[r²SCAN] Rb2MgO2 [Ibam]: volume per atom = 19 Å³ per atom
[r²SCAN] SrMg12 [I4/mmm]: volume per atom = 25 Å³ per atom
[r2SCAN0] tetragonal Ba11O16PdSr4 [I4/mmm, No. 139]: volume per atom = 19 Å³ per atom
[r2SCAN+rVV10] PbFeO(BO3) [Pnma]: volume per atom = 12 Å³ per atom; vs experimental value: volume = 12.43 Å³/atom (diffraction)
[r2SCAN+U] triclinic Mo15O48TiY16 [P-1, No. 2]: volume per atom = 12 Å³ per atom
[GGA-PBEsol] monoclinic O2Zr5 [C2/c, No. 15]: volume per atom = 17 Å³ per atom
[r2SCAN+rVV10] monoclinic Cs2Te3Th [C2/m, No. 12]: volume per atom = 45 Å³ per atom
[r²SCAN] Cd4Se3S [Pmn21]: volume per atom = 28 Å³ per atom
[r2SCAN+rVV10] monoclinic As7In24Te24W [Cm, No. 8]: volume per atom = 33 Å³ per atom
[HSE] hexagonal AlLa3S7Zn [P63, No. 173]: volume per atom = 23 Å³ per atom
[r2SCAN+U] monoclinic Cu8NiO16Sr7 [Cm, No. 8]: volume per atom = 13 Å³ per atom
[r²SCAN] orthorhombic Fe8Tc [Fmmm, No. 69]: volume per atom = 12 Å³ per atom
[r²SCAN] CsBiNb2O7 [Pmc21]: volume per atom = 16 Å³ per atom
[r2SCAN+D4] TiGeTe4 [P2/m]: volume per atom = 29 Å³ per atom
[HSE] Mg2Ge2AsP3 [C2]: volume per atom = 23 Å³ per atom
[r2SCAN+rVV10] orthorhombic MnPaSi2 [Pnma, No. 62]: volume per atom = 17 Å³ per atom
[r²SCAN] tetragonal Eu2H5 [I41/amd, No. 141]: volume per atom = 12 Å³ per atom
[r²SCAN] orthorhombic AlFeZr [Imma, No. 74]: volume per atom = 16 Å³ per atom
[r²SCAN] rhombohedral I6Rb4Sr [R-3c, No. 167]: volume per atom = 48 Å³ per atom
[r²SCAN] monoclinic Ba6Ga4La2O15 [Cc, No. 9]: volume per atom = 16 Å³ per atom
[r2SCAN+rVV10] rhombohedral La2SnTe [R-3m, No. 166]: volume per atom = 35 Å³ per atom
[r2SCAN+rVV10] rhombohedral Bi8Se3 [R-3m, No. 166]: volume per atom = 32 Å³ per atom
[r2SCANh] Sr7Mg16PtP16 [Cm]: volume per atom = 23 Å³ per atom
[r2SCAN+rVV10] orthorhombic GeLa4Te3 [Cmmm, No. 65]: volume per atom = 33 Å³ per atom
[HSE] cubic AlGa3P4 [P-43m, No. 215]: volume per atom = 20 Å³ per atom
[r²SCAN] cubic CrGe53 [F-43m, No. 216]: volume per atom = 23 Å³ per atom
[r²SCAN] calcium-ferrite-type CaGa2O4: volume per atom = 10 Å³ per atom; vs experimental value: CaGa2O4 (P21/c): volume = 13.29 Å³/atom (diffraction)
[r²SCAN] monoclinic In2LaPd2 [P21/m, No. 11]: volume per atom = 22 Å³ per atom
[r²SCAN] orthorhombic CdMg4Se5 [Cmc21, No. 36]: volume per atom = 27 Å³ per atom
[PBE0] tetragonal O4SiZr [I41/amd, No. 141]: volume per atom = 11 Å³ per atom; vs experimental value: volume = 10.86 Å³/atom (diffraction)
[r²SCAN] triclinic O16Sn11Sr4Ta [P1, No. 1]: volume per atom = 18 Å³ per atom
[GGA-PBEsol] hexagonal CSbTi2 [P63/mmc, No. 194]: volume per atom = 15 Å³ per atom